DFT results

Mg3Zn2CdS3Se3 [P31m], uniaxial strain ε = -1.2% along [0001]
functional: HSE06@PBE
calculated lowest direct band-gap energy E_dir: 2.871 eV

CuPt-ordered Ga2PAs
functional: DFT-PBE
heat of formation: -0.4 eV per atom

InSe [R3m], at 1.5 GPa
functional: optB86b-vdW
atomic volume: 28 Å³ per atom

Si4C3Ge [P-43m]
functional: DFT (r2SCAN)
heat of formation: 0.2 eV per atom

Be2ZnF6 [C222], (001) plane strained biaxially by +1.6%
functional: DFT (r2SCAN)
electron band mass: 0.77 m0

KO [P-62m]
functional: DFT-PBEsol
atomic volume: 18 Å³ per atom
measured: KO (Cmce): volume 19.10 Å³/atom (diffraction)

TaNbO4 [P2_1/c], (100) plane strained biaxially by +1.2%
functional: DFT (r2SCAN)
calculated energy gap: 0.0 eV

MnP-type NiSi, +2.4% axial strain along [001] at fixed cross-section
functional: GFN1-xTB (tight binding)
remark: doubtful: it relaxed to a cell whose proportions differ from the given one's by over 8%
E(ε) − E(0): 3.474 meV per atom
uniaxial tensile stress (negative in compression): 2.634 GPa

Sc2ZnPb [P4/mmm]
functional: PET-OMat-S (machine-learned potential)
lowest zone-center optical phonon frequency (negative if imaginary): 79.38 1/cm

Li2NiIn [F-43m]
functional: DFT-PBE
D(E) averaged from about 0.2 eV below to about 0.2 eV above EF: 0.478 states/eV per atom
mean magnitude of the group velocity on the Fermi surface: 6.661 10⁵ m/s

MnV2As2O10 [Fdd2]
functional: PBE+U
heat of formation: -2.0 eV per atom

beta-tridymite SiO2 [P63/mmc], +2% biaxial strain in the (0001) plane, other dimensions held
functional: CHGNet 0.3.0 (machine-learned potential)
E(ε) − E(0): 13.33 meV per atom
average in-plane stress (tensile positive): 6.034 GPa

InGa3O6 [R3], uniaxial strain ε = +2.4% along [0001]
functional: GFN1-xTB (tight binding)
uniaxial tensile stress (negative in compression): 3.393 GPa

Ta2O5 [Pbam]
functional: DFT-PBE
harmonic mean of the directional hole effective masses: 4.669 m0

PdCuSn2 [Pnnm]
functional: SevenNet-0 (machine-learned potential)
Voigt–Reuss–Hill shear modulus: 21.12 GPa
Hill-averaged Young's modulus: 59.12 GPa

Mg4Cd3O7 [R-3m], at the lattice parameters of Mg4Zn3O7
functional: DFT (r2SCAN)
calculated lowest direct band-gap energy E_dir: 1.828 eV